{"formula": "monoclinic ordered Mg0.5Hg0.5S", "sg": "Cm, #8", "xc": "DFT (LDA)", "mean electron mass [m_e]": 0.13}
{"formula": "2-MnP4", "sg": "P-1", "xc": "DFT-HSE06", "remark": "without LO-TO splitting", "top optical phonon [cm-1]": 555}
{"formula": "tetragonal Rb2ZnO2 (rubidium zinc oxide)", "sg": "I4/mmm, #139", "xc": "DFT-r2SCAN", "volume [Å³/atom]": 23.1, "measured": "Rb2ZnO2 (P21/c): volume 21.15 Å³/atom (diffraction)"}
{"formula": "cubic Mn2CoGa intermetallic", "sg": "F-43m, #216", "case": "+2.4% equibiaxial strain in (001)", "xc": "DFT-HSE06", "volume [Å³/atom]": 14.4}
{"formula": "tetragonal nickelous oxide", "sg": "P42/mmc, #131", "xc": "DFT-r2SCAN", "volume [Å³/atom]": 9.7, "measured": "NiO (Fm-3m): volume 9.11 Å³/atom (diffraction)"}
{"formula": "rhombohedral ordered CaS0.5Se0.5", "sg": "R-3m, #166", "xc": "DFT (LDA)", "volume [Å³/atom]": 22.9}
{"formula": "hexagonal VPdS2 (vanadium palladium sulfide)", "sg": "P-6m2, #187", "xc": "DFT-PBEsol", "elastic constant C13 [GPa]": 75.02, "elastic constant C33 [GPa]": 507.4, "elastic constant C44 [GPa]": 33.63, "Drude plasma energy (mean over directions) [eV]": 3.337, "Drude plasma energy (in the basal plane) [eV]": 3.621, "Drude plasma energy (along c) [eV]": 2.680}
{"formula": "cubic Hf2Ru6B (hafnium ruthenium boride)", "sg": "Fm-3m, #225", "xc": "SevenNet-0 (machine-learned potential)", "lowest optical phonon at the zone centre (negative if imaginary) [cm⁻¹]": 62.85}
{"formula": "rhombohedral Y3Lu3WO12 (yttrium lutetium tungsten oxide)", "sg": "R3, #146", "xc": "BLYP", "remark": "doubtful: it includes the strain energy of another functional's geometry", "energy of mixing from Y6WO12 and Lu6WO12 in the R-3 structure [meV/atom]": 0.657}
{"formula": "hexagonal Y3PtGa3Si2 (yttrium platinum gallium silicide)", "sg": "P-62m, #189", "xc": "DFT-r2SCAN", "phonon-limited resistivity at 300 K [μΩ cm]": 63.1}
{"formula": "monoclinic trititanium tetranitride", "sg": "C2/m, #12", "xc": "MACE-MPA-0 (machine-learned potential)", "energy of formation [eV/atom]": -1.45}
{"formula": "orthorhombic Cu2SiO3", "sg": "Cmc21, #36", "case": "-0.8% equibiaxial strain in (100)", "xc": "rVV10", "remark": "without LO-TO splitting", "top optical phonon [cm-1]": 1112}
{"formula": "tetragonal ordered MgSe0.4Te0.6", "sg": "I-4m2, #119", "case": "uniaxial strain ε = +0.8% along [001]", "xc": "DFT-PBEsol", "lowest optical phonon at the zone centre (negative if imaginary) [cm⁻¹]": 37.55, "mean electronic relative permittivity": 5.359, "long-wavelength refractive index (mean over directions)": 2.315, "birefringence (extraordinary less ordinary index)": 0.006}
{"formula": "tetragonal MoCr7 intermetallic", "sg": "I4/mmm, #139", "case": "+1% equibiaxial strain in (001)", "xc": "MACE-MPA-0 (machine-learned potential)", "lowest optical phonon at the zone centre (negative if imaginary) [cm⁻¹]": 152.7}
{"formula": "HfSe3", "sg": "P21/m", "case": "-1.5% uniaxial strain along [010]", "xc": "OFR2", "calculated smallest direct gap [eV]": 0.560}
{"formula": "CrNi2Pd", "sg": "P4/mmm", "xc": "LDA+SOC", "density of states within about 0.2 eV of the Fermi level [states/eV per atom]": 1.247, "largest spin moment on one atom [μB]": 2.229, "largest orbital moment on one atom, in size [μB]": 0.019}
{"formula": "Co2Si", "sg": "Fm-3m", "case": "-2% biaxial strain in the (001) plane", "xc": "DFT-PBEsol", "density of states within about 0.2 eV of the Fermi level [states/eV per atom]": 1.399, "mean Fermi velocity [10⁵ m/s]": 3.062, "spin polarisation near the Fermi level [%]": -34.55, "largest spin moment on one atom [μB]": 0.252, "energy relative to the unstrained cell [meV/atom]": 9.005, "mean in-plane stress, positive in tension [GPa]": -6.246}
{"formula": "orthorhombic Ca2Ga3 intermetallic", "sg": "Immm, #71", "xc": "DFT-PBEsol", "volume [Å³/atom]": 22.5}
{"formula": "cubic Mo3As (molybdenum arsenide)", "sg": "Pm-3n, #223", "xc": "WC", "remark": "doubtful", "density of states within about 0.2 eV of the Fermi level [states/eV per atom]": 0.673}
{"formula": "hexagonal platinum disulphide", "sg": "P63mc, #186", "case": "+1.6% equibiaxial strain in (0001)", "xc": "rev-vdW-DF2", "calculated smallest direct gap [eV]": 0.904}
{"formula": "NaSc2NbO6", "sg": "R3", "xc": "EV93", "mean electron mass [m_e]": 2.78}
{"formula": "orthorhombic V5Ge (vanadium germanide)", "sg": "Cmmm, #65", "case": "at p = 15 GPa", "xc": "DFT-HSE06", "remark": "without LO-TO splitting", "top optical phonon [cm-1]": 381}
{"formula": "tetragonal Sc4SbS4", "sg": "I4/m, #87", "xc": "SevenNet-0 (machine-learned potential)", "remark": "without LO-TO splitting", "top optical phonon [cm-1]": 247}
{"formula": "monoclinic PtAg5 intermetallic", "sg": "P2/m, #10", "xc": "optB88-vdW", "density of states within about 0.4 eV of the Fermi level [states/eV per atom]": 0.271}
{"formula": "orthorhombic GaB3P2Sb2", "sg": "Cmm2, #35", "xc": "PET-OMAD-S (machine-learned potential)", "energy of formation [eV/atom]": 0.16}
{"formula": "rhombohedral AsCrF6", "sg": "R-3, #148", "xc": "r²SCAN50", "largest spin moment on one atom [μB]": 2.619}
{"formula": "tetragonal Pt4Ni intermetallic", "sg": "I4/m, #87", "xc": "MS-B86bl", "net moment [μB/atom]": 0.33}
{"formula": "triclinic KCdSbBr3Cl3", "sg": "P1, #1", "xc": "DFT (LDA)", "remark": "doubtful: it relaxed to a cell whose proportions differ from the given one's by over 8%", "mean electron mass [m_e]": 0.75}
{"formula": "C54 titanium digermanide", "case": "uniaxial strain ε = -1% along [001]", "xc": "SCAN", "volume [Å³/atom]": 15.6, "measured": "unstrained TiGe2 (Fddd): volume 15.97 Å³/atom (diffraction)"}
{"formula": "SrZnP", "sg": "C2/m", "case": "on the lattice of CaZnP", "xc": "DFT-PBEsol", "lowest optical phonon at the zone centre (negative if imaginary) [cm⁻¹]": 116.5}
{"formula": "tetragonal InGa2Al2P5 (indium gallium aluminum phosphide)", "sg": "I-4m2, #119", "xc": "DFT-PBEsol", "remark": "without LO-TO splitting", "top optical phonon [cm-1]": 446}
{"formula": "Cu2Au2SnPbO4", "sg": "C2", "xc": "DFT-PBEsol", "remark": "doubtful", "mean electronic relative permittivity": 10.83, "long-wavelength refractive index (mean over directions)": 3.291}